DFT results

At the DFT-PBEsol level, MnNi₅ [P6̄m2, No. 187] shows a magnetization M of 0.50 μB per atom.
According to WC, CaPb₂SnTe₄ [P2/m, No. 10] (uniaxially strained by +2.4% along [001]) has a cell volume per atom of 32.7 Å³/atom.
At the EAM (force field) level, Ta2Pd [I4/mcm] shows a lowest optical phonon frequency at Γ (imaginary shown as negative) of 54.62 1/cm.
At the DFT-PBEsol level, Sc3ZnN [Pm-3m] shows a ΔE_f of -1.04 eV/atom.
According to DFT-PBEsol, TaNiSi [P6̄m2, No. 187] has a DOS within ~0.2 eV of E_F of 0.514 states/eV per atom and a mean Fermi speed of 2.562 10⁵ m/s.
At the LAK level, CaAuAl6 [P4/mmm] shows a cell volume per atom of 19.8 Å³/atom.
At the DFT-PBEsol level, Sc₂IrPd [P4/mmm, No. 123] shows a calculated band gap E_g of 0.00 eV.
At the r²SCAN+rVV10 level, MnTeF [P3m1, No. 156] (remark: not the ground state) shows a ΔE_f of -1.43 eV/atom.
According to DFT-PBEsol, ZrGe₂C₃ [Imm2, No. 44] has a B_0 of 161 GPa.
Experimentally, unstrained InSe (gamma (layered), R3m) has a highest zone-centre phonon of 227 cm⁻¹ (Raman). According to hybrid DFT (HSE06), rock-salt InSe (uniaxially strained by +2% along [001]) (remark: without LO-TO splitting) has a top zone-centre optical mode of 99 1/cm.
At the DFT (r2SCAN) level, LaInSb₂Te₆ [Imm2, No. 44] shows a ΔE_f of -0.44 eV/atom.
At the vdW-DF-cx level, Cu2AgAl3O6 [C2/m] shows a m_e* of 0.59 m0.
According to DFT (r2SCAN), Cu₂ScInS₃Te [P1, No. 1] has a density of 4.691 g/cm^3, an average nearest-neighbor distance of 2.370 Å, an a of 5.468 Å, a lattice constant b of 5.780 Å, a c-axis length of 6.794 Å and an avg. distance from In to its 4 NNs of 2.563 Å.
According to DFT-PBEsol, GeP2 [Pa-3] has a cell volume per atom of 17.4 Å³/atom.
At the DFT-PBEsol level, MoTi₃C₄ [I4/mmm, No. 139] shows a bulk resistivity at room temperature of 29.7 μΩ cm.
At the DFT (r2SCAN) level, Ag3In2GaTe6 [C2] (remark: doubtful: the gap is so narrow that the bands may be inverted) shows a hole effective mass m_h* harmonically averaged over directions of 0.094 m0.
At the DFT-PBEsol level, FrTl₂NbS₄ [I4̄2m, No. 121] (+1.6% uniaxial deformation along [110], cell otherwise fixed) shows a strain energy per atom of 0.824 meV atom⁻¹ and an applied uniaxial stress (σ > 0 for tension) of 0.540 GPa.
At the DFT-PBEsol level, MgSn2S2Se [Immm] (remark: without LO-TO splitting) shows a top zone-centre optical mode of 217 1/cm.
According to r²SCAN+SOC, Sr₂ThLi₂Se₅ [C2/m, No. 12] has a cell volume per atom of 26.4 Å³/atom.
According to hybrid DFT (HSE06), Mg₃Cd₃Pt₄Au₂ [I4/mmm, No. 139] (remark: doubtful) has a ΔH_mix relative to Mg₃Pt₂Au (P4/mmm) and Cd₃Pt₂Au (P4/mmm) of -4.720 meV atom⁻¹.
At the hybrid DFT (HSE06) level, Mg₂CoZnCu₂ [C2/m, No. 12] shows a longitudinal sound speed in the polycrystalline material of 5.131 km/s, a S-wave velocity of the polycrystalline material of 2.682 km/s and a Debye temperature (elastic) of 367.4 K.
According to RS-DDH, cristobalite-type BAsO₄ has a calculated band gap E_g of 8.23 eV.
According to mTASK, Rb₂CdZn₂O₄ [C2/m, No. 12] has a m_e* of 0.44 m0.
At the r²SCAN+D3(BJ)-ATM+SOC level, LaAg₄Si₂ [I4/mmm, No. 139] shows a cell volume per atom of 18.8 Å³/atom.
According to DFT-PBEsol, Cs₂AlCl₅ [P4/mmm, No. 123] has a lowest optical phonon frequency at Γ (imaginary shown as negative) of 48.07 1/cm, an average electronic part of the relative permittivity of 2.662, an isotropically averaged refractive index n(λ → ∞) of 1.632 and a Δn (n_e − n_o) of 0.071.
According to DFT (r2SCAN), ScHfTaO₆ [P4₂nm, No. 102] has an a of 4.789 Å, a c-axis length of 9.481 Å, a density of 7.643 g/cm^3, an average nearest-neighbor distance of 2.013 Å, a shortest center-to-vertex distance in the Sc coordination polyhedron of 2.098 Å and a maximum distance from Sc to its first-shell neighbors of 2.124 Å.
According to hybrid DFT (HSE06), ZrMoNiSi₃ [Amm2, No. 38] (constrained to the ZrHfNiSi₃ lattice) has a DOS within ~0.2 eV of E_F of 0.347 states/eV per atom.
At the DFT-PBEsol level, AgH₃NI [P2₁/m, No. 11] shows a ΔE_f of -0.40 eV/atom.
At the BEEF-vdW level, In3AlAs2Sb2 [Cmm2] (+0.5% uniaxial strain along [010]) shows a strain energy per atom of 0.154 meV atom⁻¹ and an applied uniaxial stress (σ > 0 for tension) of 0.310 GPa.
According to PBEsol+SOC, NbSi₅C₆ [P3m1, No. 156] has a DOS within ~0.4 eV of E_F of 0.202 states/eV per atom.
According to PET-OMat-S (machine-learned potential), FeTaO₄ [F222, No. 22] has a cell volume per atom of 12.8 Å³/atom.
According to hybrid DFT (HSE06), Pb₄CGe₃ [P4̄m2, No. 115] has a lowest optical phonon frequency at Γ (imaginary shown as negative) of 29.42 1/cm.